potassium fluoride (KF) (space group Fm-3m)
functional: PET-OMAD-S (machine-learned potential)
cell volume per atom: 19 Å³ per atom
measured: volume = 19.11 Å³/atom (diffraction)

Ag3CuNi2Sn2 (space group Pm)
functional: r2SCAN
cell volume per atom: 16 Å³ per atom

In2GaPAs2 (space group Cm)
functional: LDA
remark: doubtful: the gap is so narrow that the bands may be crossed or inverted
calculated smallest direct gap: 0.074 eV

Ga3AlAs4 (space group Cm), +4.5% uniaxial strain along [001]
functional: HSE06@PBE
calculated smallest direct gap: 1.163 eV
measured: Ga0.75Al0.25As (alloy, F-43m): band gap = 1.81 eV (film, 300 K, direct, reflectivity)

ordered GeS0.5Te0.5 (space group Cm)
functional: PBEsol
unit cell dimension a: 7.135 Å
b-axis lattice constant: 3.981 Å
unit-cell parameter c: 6.800 Å
density: 5.555 g/cm^3
⟨dNN⟩: 2.592 Å
lattice angle β of the conventional cell: 109.3 deg

InSc2N3 (space group I4/mmm)
functional: r2SCAN
cell volume per atom: 12 Å³ per atom

ZnCo (space group Pm-3m)
functional: r2SCAN
net spin moment: 0.6 μ_B/atom

Ti8BiO7 (space group Cmmm)
functional: MACE-MPA-0 (machine-learned potential)
cell volume per atom: 13 Å³ per atom

ordered Sn0.125Ge0.125Si0.75 (space group R3m)
functional: LDA
bulk modulus B: 83 GPa

Cs2CdPbBr6 (space group Fm-3m), +2% biaxial strain in the (001) plane
functional: PBE+D3(BJ)
reciprocal of the direction-averaged inverse hole effective mass: 0.533 m_0
strain energy: 4.705 meV atom⁻¹
average in-plane stress (tensile positive): 0.947 GPa

SrMgH4 (space group P4/mmm)
functional: MACE-MPA-0 (machine-learned potential)
formation energy: -0.3 eV/atom

ordered Na0.5Li1.5Se (space group Cmme)
functional: PBEsol
remark: doubtful
reciprocal of the direction-averaged inverse hole effective mass: 2.095 m_0

BaHfSiCl (space group R3m)
functional: PW91
remark: doubtful: it includes the strain energy of another functional's geometry
formation energy: -0.8 eV/atom

ordered W0.5Mo0.5Te2, freestanding sheet
functional: PBEsol
remark: doubtful
density of states within about 0.2 eV of the Fermi energy: 0.185 states/eV per atom

Fe3SnC (space group Pm-3m)
functional: optB86b-vdW
remark: doubtful
density of states within about 0.2 eV of the Fermi energy: 0.834 states/eV per atom

W3Ru2Al3 (space group Pmm2), lattice parameters set to Ti3Ru2Al3 values
functional: revTPSS
density of states within about 0.2 eV of the Fermi energy: 0.444 states/eV per atom

fcc copper, at p = 10 GPa
functional: LDA
density of states within about 0.2 eV of the Fermi energy: 0.276 states/eV per atom
Fermi velocity averaged over the Fermi surface: 11.49 10⁵ m/s

ordered CoGe0.25Si0.75 (space group R3), +3% equibiaxial strain in (0001), other strain components zero
functional: PET-OMAD-S (machine-learned potential)
strain energy: 27.40 meV atom⁻¹
average in-plane stress (tensile positive): 12.43 GPa

21R-carborundum, uniaxial [0001] strain of +0.75%
functional: Vashishta (force field)
cell volume per atom: 10 Å³ per atom
measured: unstrained SiC (P3m1): volume = 10.34 Å³/atom (diffraction)

Ba2ZrPbO6 (space group P4/mmm)
functional: r2SCAN
cell volume per atom: 15 Å³ per atom

ordered Mg0.5Zn0.5SnO3 (space group R3), under biaxial strain of +3.6% in the (0001) plane
functional: WC
remark: doubtful: it includes the strain energy of another functional's geometry
strain energy: 32.99 meV atom⁻¹

zinc silicon nitride (ZnSiN2) (space group P3m1)
functional: AM05
effective mass of electrons: 0.25 m_0

ZrPtGe (space group F-43m)
functional: PBEsol
elastic stiffness coefficient c44: 78.68 GPa
ν_VRH: 0.319
isotropic aggregate VP: 4.858 km/s
shear sound speed (polycrystalline): 2.504 km/s
θD^el: 311.6 K

Sn2Ge3Si3 (space group Cm), +1% uniaxial strain along [100]
functional: PBE
density of states within about 0.2 eV of the Fermi energy: 0.041 states/eV per atom
strain energy: 0.866 meV atom⁻¹
uniaxial stress (tension positive): 1.157 GPa